Within DFT-PBEsol, Nb2Ti2C3N in I4/mmm, no. 139 is found to have an E_f of -1.04 eV atom⁻¹.
Within DFT-PBE, MoFeCuMg in P4mm, no. 99 (remark: doubtful: it includes the strain energy of another functional's geometry) is found to have an E_f of 0.29 eV atom⁻¹.
Within DFT-PBE, Ta2O5 in Pmmn is found to have an E_f of -2.92 eV atom⁻¹. When Ta2O5 (phase not stated) is measured, the formation enthalpy is -488.8 kcal/mol (298 K, combustion calorimetry).
Within DFT (LDA), CsCl-type ScAg (remark: doubtful: it includes the strain energy of another functional's geometry) is found to have an E_f of -0.28 eV atom⁻¹. As measured, ScAg (Pm-3m) has a formation enthalpy of -52.5 kJ/mol.
AgCuIn4 in I422, no. 97 was studied in revPBE (remark: doubtful: it includes the strain energy of another functional's geometry), where its E_f equals 0.08 eV atom⁻¹.
Ta2MoCN2 in Amm2, no. 38 was studied in SevenNet-l3i5 (machine-learned potential), where its E_f equals -0.72 eV atom⁻¹.
Within DFT (r2SCAN), ordered Sn0.5Si0.5O2 in Pnc2, no. 30 is found to have an E_f of -2.23 eV atom⁻¹.
Within SevenNet-0 (machine-learned potential), SrBaPbF6 in P3m1 is found to have an E_f of -3.38 eV atom⁻¹.